Simulation summary

* orthorhombic K₁₀Zn₄Ge₄S₁₇ [F222], temperature: 300: Boltzmann equation in PET-MAD, on a structure that the potential relaxed and DFT didn't average phonon thermal conductivity at 300 K from Boltzmann transport with an ML potential 0.35 W/(m·K), lattice thermal conductivity along the most conductive direction at 300 K from the Boltzmann transport equation with a machine-learned potential 0.36 W/(m·K), MLIP-BTE phonon thermal conductivity at 300 K, minimised over all directions 0.33 W/(m·K), MLIP-based Boltzmann-transport lattice thermal conductivity anisotropy (highest/lowest direction) at 300 K 1.06, isotopically pure mean κ_L at 300 K (MLIP, BTE) 0.35 W/(m·K), average phonon linewidth as a percentage of frequency at 300 K from a BTE calculation with a machine learning potential (MLP) 7.39 %
* orthorhombic CuPtO₂ [Pmna], temperature: 300: Boltzmann equation in PET-MAD, on a structure that the potential relaxed and DFT didn't average phonon thermal conductivity at 300 K from Boltzmann transport with an ML potential 25.61 W/(m·K), lattice thermal conductivity along the most conductive direction at 300 K from the Boltzmann transport equation with a machine-learned potential 30.88 W/(m·K), MLIP-BTE phonon thermal conductivity at 300 K, minimised over all directions 19.71 W/(m·K), MLIP-based Boltzmann-transport lattice thermal conductivity anisotropy (highest/lowest direction) at 300 K 1.57, isotopically pure mean κ_L at 300 K (MLIP, BTE) 26.00 W/(m·K), average phonon linewidth as a percentage of frequency at 300 K from a BTE calculation with a machine learning potential (MLP) 1.32 %
* orthorhombic KCaBi [Pbca], temperature: 300: Boltzmann equation in PET-MAD, on a structure that the potential relaxed and DFT didn't average phonon thermal conductivity at 300 K from Boltzmann transport with an ML potential 1.10 W/(m·K), lattice thermal conductivity along the most conductive direction at 300 K from the Boltzmann transport equation with a machine-learned potential 1.17 W/(m·K), MLIP-BTE phonon thermal conductivity at 300 K, minimised over all directions 1.04 W/(m·K), MLIP-based Boltzmann-transport lattice thermal conductivity anisotropy (highest/lowest direction) at 300 K 1.12, isotopically pure mean κ_L at 300 K (MLIP, BTE) 1.11 W/(m·K), average phonon linewidth as a percentage of frequency at 300 K from a BTE calculation with a machine learning potential (MLP) 3.60 %
* rhombohedral LaAlO3 [R-3c], temperature: 300: Boltzmann equation in PET-MAD, on a structure that the potential relaxed and DFT didn't average phonon thermal conductivity at 300 K from Boltzmann transport with an ML potential 11.84 W/(m·K), lattice thermal conductivity along the most conductive direction at 300 K from the Boltzmann transport equation with a machine-learned potential 12.98 W/(m·K), MLIP-BTE phonon thermal conductivity at 300 K, minimised over all directions 11.27 W/(m·K), MLIP-based Boltzmann-transport lattice thermal conductivity anisotropy (highest/lowest direction) at 300 K 1.15, isotopically pure mean κ_L at 300 K (MLIP, BTE) 11.85 W/(m·K), average phonon linewidth as a percentage of frequency at 300 K from a BTE calculation with a machine learning potential (MLP) 2.06 %; vs experiment: thermal conductivity 9 W/(m K) (295 K)